formula & symmetry & system & theory & remark & computed band gap [eV] & lab value \\
\hline
tin triphosphide (SnP3) & R-3m & (10-11) surface, thickness t = 5.4 Å & PBE+D3 & - & 0.0 & - \\
ordered WS1.5Se0.5 & Cm & two-dimensional structure, 2-layer slab & PBE+D3(BJ) & - & 1.3 & - \\
(11-20)-oriented B3PAsSb surface & P3m1 & thickness t = 6.8 Å & PBE0@PBE & - & 1.6 & - \\
(010)-oriented PdSeS surface & P212121 & thickness t = 11.5 Å & GGA-PBEsol & - & 0.0 & bulk PdSeS (PdS2 type): band gap 0.65 eV \\
DyLaRu6BC3 & P-6m2 & - & GGA-PBE & - & 0.0 & - \\
HfZrTiSiO8 & P2 & - & GGA-PBEsol & - & 2.7 & - \\
ordered Mg0.2Zn0.8O & I-4 & - & GGA-PBE & - & 1.2 & Mg0.2Zn0.8O (alloy, wurtzite, P63mc): optical gap 3.75 eV (film, 300 K, nominal composition, Mg fraction 0.1725 by EDX, Tauc plot of absorption) \\
(11-20)-oriented CuPt-ordered InAs0.5Sb0.5 surface & R3m & thickness t = 4.5 Å & GGA-PBEsol & - & 1.3 & InAs0.5Sb0.5 (alloy, zinc blende, F-43m): band gap 0.11 eV (film, 5 K, magneto-infrared transmission) \\
Zn3Si2GeP6 & P31m & - & TPSS & - & 0.0 & - \\
Ti3Nb2Ru5 & P2/m & - & r²SCAN & - & 0.0 & - \\
indium nitride (InN) & - & (11-20) surface, thickness t = 5.3 Å & GGA-PBE & - & 0.4 & bulk InN (wurtzite, P63mc): band gap 0.69 eV (0 K) \\
(0001)-oriented α-quartz silica surface & P3121 & thickness t = 12.7 Å & HSE06@PBE & - & 5.7 & bulk SiO2 (quartz, P3121): band gap 9.0 eV (approximate) \\
α-germanium selenide & Pnma & two-dimensional structure, 3-layer slab & HSE06@PBE & - & 1.4 & GeSe (Pnma): band gap 1.26 eV (nanostructure, 4 layers, diffuse reflectance) \\
(11-20)-oriented NbTiN2 surface & P3m1 & thickness t = 4.8 Å & GGA-PBE & - & 0.0 & - \\
CdO & Fm-3m & - & r²SCAN & - & 0.0 & optical gap 2.2 eV \\
(100)-oriented tetragonal rutile tin dioxide surface & - & thickness t = 4.8 Å & RPBE+D3 & - & 1.7 & bulk SnO2 (tetragonal, P42/mnm): band gap 3.6 eV \\
VO2 & - & (100) film, about 11 Å thick & HSE06+D3(BJ)-ATM & - & 0.0 & - \\
InGaAs2 & P3m1 & (11-20) surface, 10.4 Å film & r²SCAN0 & - & 2.4 & Ga0.5In0.5As (alloy): band gap 0.8 eV (polycrystal, 100 K, direct, n = 5e16 to 2.5e18 cm-3, photoconductivity) \\
zinc-blende AlAs & F-43m & - & PBE0@PBE & - & 2.8 & band gap 2.16 eV (approximate) \\
beta-Ga2O3 & C2/m & (110) surface, 9.0 Å film & PBE0@PBE & doubtful: the cells may differ in a second way, such as a distortion that only some of them made, so their differences needn't come from the stated change & 4.2 & bulk Ga2O3 (C2/m): band gap 4.9 eV (bulk) \\
δ′-niobium nitride & - & - & LDA+SOC & - & 0.0 & NbN (phase not stated): band gap 0 eV (a metal, no gap) \\
3R-MoSSe & R3m & sheet, 4 layers & LDA+SOC & doubtful: the gap is so narrow that the bands may be crossed or inverted & 0.0 & MoSSe (Janus 1H monolayer, P3m1): optical gap 1.75 eV (monolayer, 77 K, photoluminescence) \\
PbFCl-type calcium hydride bromide & - & two-dimensional structure, 3-layer slab & PBEsol+D3(BJ) & - & 4.0 & - \\
Li2HfO3 & C2/m & (100) surface, 14.0 Å film & GGA-PBEsol & - & 4.0 & - \\